First-principles data

r²SCAN gives Sc3RhGa2AlGe2 (Amm2) a V/N of 17 Å3/atom.
r2SCAN+U predicts that FeGaF5 (Immm) has a V/N of 13 Å3/atom.
r²SCAN predicts that Au4 Bi1 Sb3 (No. 221) has a V/N of 24 Å3/atom.
r2SCAN+U predicts that Ba1 F8 In2 Ti1 (No. 10) has a V/N of 18 Å3/atom.
r²SCAN predicts that Cu6 P5 Sr3 (No. 59) has a V/N of 17 Å3/atom.
r²SCAN predicts that Ga1 La2 Ni3 (No. 194) has a V/N of 20 Å3/atom.
r²SCAN gives Ag2 Ga3 Y3 (No. 63) a V/N of 22 Å3/atom.
r2SCAN+U+rVV10 gives Cl6 Fr3 Ti1 (No. 15) a V/N of 38 Å3/atom.
r²SCAN predicts that U3Fe2C5 (I4/mmm) has a V/N of 12 Å3/atom.
r²SCAN gives Ag1 Ba1 Mg1 Pd1 (No. 160) a V/N of 27 Å3/atom.
r²SCAN gives Ba1 O8 P2 Y1 (No. 12) a V/N of 16 Å3/atom.
r²SCAN predicts that Ga1 Sc1 Si1 (No. 12) has a V/N of 17 Å3/atom.
r²SCAN gives Ni3 Y3 Zn8 (No. 71) a V/N of 17 Å3/atom.
r2SCAN+rVV10 predicts that Ba1 Cu1 Gd1 Se3 (No. 63) has a V/N of 26 Å3/atom. In experiments on Ba1 Cu1 Gd1 Se3 (Cmcm), the volume is 25.84 Å³/atom (153 K, diffraction).
r²SCAN gives Cu1 Ni15 Sn4 (No. 123) a V/N of 12 Å3/atom.
r2SCAN+U gives Ba4 Co3 O12 Y1 (No. 8) a V/N of 14 Å3/atom.